Calculations on NaSrMg [Imma] with r2SCAN yield a mean atomic volume of 36.3 Å³ per atom. Calculations on a (10-12) slab of hexagonal Pb4Bi3 [P6_3/m] with r2SCAN+rVV10 yield a surface energy of 0.46 J m-2. Calculations on rhombohedral Hf2Ta2CN3 [R-3m] with r2SCAN yield a net spin moment of 0.00 μ_B/atom. With HSE06, we obtain for monoclinic Cs2CdGeSe4 [C2/c] a theoretical min. direct gap of 1.97 eV. Calculations on SnWO4 [Pnna] with r2SCAN+U yield a calculated density of 7.37 g/cm³ and a signed distance to the hull of all other phases (positive above) of 8 meV atom⁻¹. Calculations on rhombohedral LuPdCu3Sn [R3m] with r2SCAN yield a heat of formation of -0.43 eV per atom. With r2SCAN+rVV10, we obtain for WSeS [P-6m2] (temperature: 300) a four-phonon (4ph) share of scattering among the phonons responsible for heat transport at room temperature from the Peierls–Boltzmann equation in r2SCAN of 4.0 % and a Λ_50 at room temperature (phonon BTE, r2SCAN) of 281.5 nm. With optB86b-vdW, we obtain for monoclinic Ti3Nb3W2O16 [C2/m] a net spin moment of 0.00 μ_B/atom. With an independent-particle absorption spectrum (r2SCAN+U+rVV10), we obtain for orthorhombic DyCuO3 [Pnma] a maximum theoretical power conversion efficiency (PCE) of a solar absorber layer 30 nm thick of 23.5 %. With r2SCAN, we obtain for cubic LiTiIrSn [F-43m] an electronic contribution to the dielectric constant from r2SCAN of 17.68. Calculations on rhombohedral BiZnO3 [R3] with r2SCAN yield a mean atomic volume of 12.7 Å³ per atom. Calculations on Cd2TiNbO6 [R-3] with HSE06 yield a mean atomic volume of 14.8 Å³ per atom. Calculations on CsCl-type TaW with r2SCAN yield a mean atomic volume of 16.8 Å³ per atom. With r2SCAN, we obtain for a (111) slab of monoclinic Cr3ReB8 [Pm] (no spin) a surface energy of 2.29 J m-2. Calculations on orthorhombic Pb2Cd3O7 [Cmc2_1] with HSE06 with spin-orbit coupling yield a ΔE_g (smallest vertical gap minus band gap, HSE06 with SOC) of 0.00 eV and a SOC-induced band gap narrowing (HSE06) of -0.01 eV. Calculations on orthorhombic CdTiO3 [Pnma] with r2SCANh yield a theoretical energy band gap of 3.55 eV. Experiment gives CdTiO3 (Pnma) a band gap of 2.8 eV (powder, diffuse reflectance). With r2SCAN+U, we obtain for orthorhombic Fe2Al2As2O9 [Pbam] a mean atomic volume of 12.4 Å³ per atom. Calculations on Ti3ON [Imm2] (spin-orbit: if heavy) with r2SCAN yield an Allen-Dynes logarithmic average frequency ω_ln (r2SCAN, any SOC correction included) of 23.4 meV, a London penetration depth λ_L in the clean limit of 69 nm, a r2SCAN superconducting coherence length in the clean limit, including any spin-orbit correction of 41 nm, a r2SCAN pairing gap variation over the Fermi surface, with spin-orbit correction if any of 54 % and a λ × mean-squared phonon energy from r2SCAN (SOC correction included, if any) of 749 meV². With r2SCAN+rVV10, we obtain for triclinic C22H3 [P-1] a heat of formation of 0.00 eV per atom. With r2SCAN, we obtain for cubic Hg3In2 [I-43d] a heat of formation of 0.07 eV per atom. Calculations on tetragonal Ag2ZnIn7 [I4/mmm] with r2SCAN yield a width of the photon-energy range with indefinite permittivity of 0.00 eV, a CIE 1976 a,b chroma of 1, a CIE 1976 lightness (L*) of 93, a CIELAB red–green component of 0.00, a CIELAB b* of -1 and a smallest eigenvalue of the plasma frequency tensor of 5.17 eV. Calculations on hexagonal BaPdO3 [P6_3cm] with HSE06 yield a theoretical energy band gap of 3.43 eV. With revTPSS, we obtain for NbNi2Zn [Fm-3m] a theoretical energy band gap of 0.00 eV. Calculations on cubic LiAlSi [F-43m] with r2SCAN yield a lattice contribution to the thermal conductivity at room temperature, maximized over direction (Boltzmann equation, r2SCAN functional) of 20.19 W m⁻¹ K⁻¹. Calculations on γ-Li2BeSiO4 with Boltzmann equation in r2SCAN yield a relative coherence contribution to the lattice thermal conductivity at room temperature (BTE, r2SCAN) of 4.43 %, a ratio of κ_L in the most conductive direction to that in the least conductive at room temperature (Boltzmann transport, r²SCAN) of 1.36, a κ_lat along the lowest-conductivity axis (T = 300 K, BTE, r²SCAN) of 12.60 W m⁻¹ K⁻¹, a r2SCAN BTE mode-averaged phonon linewidth normalized by frequency at room temperature of 1.82 % and a r2SCAN direction-averaged lattice thermal conductivity κ_L at room temperature of 14.4 W m⁻¹ K⁻¹. Calculations on tetragonal BeCO3 [P4_122] with r2SCAN yield a mean atomic volume of 10.1 Å³ per atom. With Boltzmann equation in PET-MAD, on a structure that the potential relaxed and DFT didn't, we obtain for Y2TeS2 [P-3m1] (temperature: 300) a κ_C/(κ_P + κ_C) at room temperature (phonon BTE, ML potential) of 3.30 %, a MLIP-BTE ratio of four-phonon to total scattering for heat-conducting modes at room temperature of 9.1 %, a MLIP-BTE mean free path Λ_50 at 50% thermal conductivity accumulation at room temperature of 17.1 nm, a 300 K lattice thermal conductivity (LTC) along a from the Peierls–Boltzmann equation using a machine-learned potential of 2.87 W m⁻¹ K⁻¹, a lattice thermal conductivity along the b axis at room temperature from the Boltzmann transport equation with a machine-learning potential of 2.87 W m⁻¹ K⁻¹ and a c-axis lattice thermal conductivity at room temperature from the Boltzmann transport equation with a machine-learned potential of 3.07 W m⁻¹ K⁻¹. Calculations on trigonal RbHfNOF6 [P3m1] with r2SCAN+rVV10 yield a heat of formation of -2.84 eV per atom. Calculations on orthorhombic Cr6AlSi2B6 [Cmmm] with r2SCAN yield a mean atomic volume of 8.9 Å³ per atom. With r2SCAN+U, we obtain for monoclinic La2Gd2Cu2TiO10 [P2_1/c] a compression modulus of 148 GPa. Calculations on half-Heusler ScNiSb [F-43m] (temperature: 300, bands: hse06, carriers: holes, doping: 19) with AMSET without the carriers' screening of phonons (r2SCAN's bands fitted to HSE06's, without spin-orbit coupling) yield a thermoelectric power from AMSET for 10¹⁹ holes/cm³ at room temperature of 290 μV/K, an AMSET-calculated p-type power factor maximized over carrier concentration at room temperature of 40.7 μW/(cm K²), a p-type PF_max (AMSET, best axis, 300 K) of 40.7 μW/(cm K²), a ratio of the maximum p-type power factor along the best axis to the worst-axis power factor at the same carrier concentration (AMSET, 300 K) of 1.0 and a peak p-type ZT at room temperature with an assumed lattice thermal conductivity of 0.74. Calculations on Li12MgZn12Ga4Ge16 [I-43m] with r2SCAN yield a calculated density of 4.73 g/cm³, a cohesive energy of 2.61 eV per atom and an electronic DOS g(E_F) of 0.416 per eV per atom.